{"formula": "fluorite-type NiSi2", "case": "Cu(Si), 1 of 32 replaced", "xc": "PET-OMat-S (machine-learned potential)", "energy of substitution [eV]": -0.45}
{"formula": "Hf3ZrN", "sg": "Pm-3m, #221", "case": "C(N), 1 of 8 replaced", "xc": "HSE06 hybrid DFT", "density of electronic states g(E) within roughly 0.4 eV on either side of the Fermi level [states/eV per atom]": 0.742}
{"formula": "BaZrPd2Sb2", "sg": "P-3m1, #164", "case": "(11-20)-oriented surface, 9.1 Å slab", "xc": "r2SCAN meta-GGA", "ionisation energy [eV]": 3.56}
{"formula": "As4S3O", "sg": "P1", "xc": "r2SCAN+D3(BJ)", "compression modulus [GPa]": 22}
{"formula": "NaMg2AlS4", "sg": "I-42m, #121", "case": "(100)-oriented surface, 15.0 Å slab", "xc": "OFR2", "remark": "doubtful: it includes the strain energy of another functional's geometry", "γ_surf [J/m^2]": 0.81}
{"formula": "TaTiCo4Al10", "sg": "C2/m", "xc": "GGA-PBEsol", "polycrystalline shear wave velocity [km s⁻¹]": 3.438, "Debye temperature from elastic constants [K]": 476.5}
{"formula": "L12 CoPt3", "case": "(111)-oriented surface, 6.6 Å slab", "xc": "SCAN+rVV10", "remark": "doubtful: it includes the strain energy of another functional's geometry", "γ_surf [J/m^2]": 1.80}
{"formula": "delafossite PdCoO2", "case": "Hf(Pd), 1 of 7 replaced", "xc": "vdW-DF2", "density of electronic states g(E) within roughly 0.4 eV on either side of the Fermi level [states/eV per atom]": 0.293}
{"formula": "AsSe2", "sg": "C2/m, #12", "case": "isolated sheet, N = 5 layers", "xc": "rVV10", "CBM effective mass [m0]": 0.19}
{"formula": "CuAl2-type Cr2B", "case": "Mn(Cr), 1 of 16 replaced", "xc": "GGA-PBEsol", "density of electronic states g(E) within roughly 0.4 eV on either side of the Fermi level [states/eV per atom]": 0.829}
{"formula": "SrCoGa5", "sg": "P4/mmm, #123", "case": "Hf(Sr), 1 of 4 replaced", "xc": "SOGGA11", "remark": "doubtful: it includes the strain energy of another functional's geometry", "energy of substitution [eV]": -0.99}
{"formula": "Sc3Cd2InO8", "sg": "Cm", "case": "Ga substituting for Cd (site 2 of 2), 12.5% Ga", "xc": "r2SCAN meta-GGA", "a [Å]": 18.38, "unit-cell parameter b [Å]": 3.433, "unit cell dimension c [Å]": 5.988, "average nearest-neighbor distance at the 4-coordinate dopant site [Å]": 1.874, "volume change per atom [%]": -0.745}
{"formula": "alpha-Li3N", "case": "S(N), 1 of 8 replaced", "xc": "r2SCAN meta-GGA", "remark": "doubtful", "volume change per atom [%]": 6.812}
{"formula": "MoP2", "sg": "Cmc21, #36", "case": "Pd(Mo), 1 of 12 replaced", "xc": "r2SCAN meta-GGA", "a [Å]": 3.162, "unit-cell parameter b [Å]": 11.24, "unit cell dimension c [Å]": 5.019, "average nearest-neighbor distance at the 7-coordinate dopant site [Å]": 2.555, "volume change per atom [%]": 0.742}
{"formula": "PdSeS", "sg": "P3m1, #156", "case": "isolated sheet, number of layers: 1", "measured": "bulk PdSeS (alloy, Pbca): band gap = 0.65 eV", "xc": "HSE06+D3(BJ)", "theoretical direct band gap [eV]": 1.805}
{"formula": "YNb2Pd9", "sg": "I4/mmm, #139", "case": "v(Pd)[0] (site 3 of 4), 24-atom supercell, referenced to the pure elements", "xc": "AM05", "remark": "doubtful: it includes the strain energy of another functional's geometry", "E_form [eV]": 2.40}
{"formula": "Sr2PtIn6", "sg": "P-3m1", "case": "(10-10) surface, 5.7 Å film", "xc": "GGA-PBEsol", "work function φ [eV]": 2.92}
{"formula": "Pt3B", "sg": "P2221, #17", "case": "H(i)[0], periodic cell with 32 atoms", "xc": "r2SCAN+SOC", "density of electronic states g(E) within roughly 0.4 eV on either side of the Fermi level [states/eV per atom]": 0.427}
{"formula": "CaNi3Al2", "sg": "P6/mmm, #191", "case": "Al(Ni)[0], periodic cell with 36 atoms", "xc": "GGA-PBEsol", "density of electronic states g(E) within roughly 0.4 eV on either side of the Fermi level [states/eV per atom]": 0.483}
{"formula": "Ca2PbI6", "sg": "P-31m, #162", "case": "H(i)[0], periodic cell with 27 atoms", "xc": "r2SCAN+D3(BJ)", "remark": "doubtful", "largest local spin magnetic moment μ_spin [μ_B]": 0.496}
{"formula": "AlPS4", "sg": "C2/m", "case": "sheet, 1 layer", "xc": "BLYP+D3", "ionisation energy [eV]": 5.66}
{"formula": "CoNiCu2", "sg": "P3m1, #156", "case": "v(Cu)[0] (next to 3 Co and 9 Cu), 36-atom supercell, referenced to the pure elements", "xc": "r2SCAN meta-GGA", "E_form [eV]": 1.21}
{"formula": "HfSn2Se6", "sg": "R-3, #148", "case": "isolated sheet, N = 2 layers", "xc": "HISS", "theoretical direct band gap [eV]": 1.576}
{"formula": "HfCuSiAs", "sg": "P4/nmm", "case": "(100) surface, 7.2 Å film", "xc": "optB86b-vdW", "density of electronic states g(E) within roughly 0.2 eV on either side of the Fermi level [states/eV per atom]": 0.448}